Calculated properties

crystal  symmetry  case  method  V/N [Å^3/atom]  measured
half-Heusler ScNiBi  F-43m  -0.8% biaxial strain in the (001) plane  PBE  20.1  -
Cd6S4SeTe  P3m1  -  PBEsol  26.6  -
Mg3P2 (magnesium phosphide)  Pn-3m  -  PBEsol  22.1  volume 20.75 Å³/atom (diffraction)
PdSe (palladium(II) selenide)  P6_3mc  -  PBE  22.7  PdSe (P42/mbc): volume 19.50 Å³/atom (153 K, diffraction)
sphalerite-type cadmium telluride  -  -0.75% biaxial strain in the (001) plane  Stillinger-Weber (force field)  34.1  unstrained CdTe (F-43m): volume 34.01 Å³/atom (diffraction)
MgZnSiGeO6  R3  +1.5% biaxial strain in the (0001) plane  rigid-ion Morse (force field)  9.7  -
Co2Al5  P6_3/mmc  +1.5% biaxial strain in the (0001) plane  EAM (force field)  13.7  unstrained Co2Al5 (P63/mmc): volume 13.67 Å³/atom (diffraction)
NiCu  P-6m2  -  MACE-MPA-0 (machine-learned potential)  11.4  -
spinel Y2CdS4  -  +1% biaxial strain in the (001) plane  LDA  24.0  -
ordered Sn0.5Ge0.5Se  R-3m  +2.4% biaxial strain in the (0001) plane  LDA  23.9  -
BaAl2SnO6  R32  -  PBE  11.5  -
SnSi3  P-4m2  -  PET-OMAD-S (machine-learned potential)  23.2  -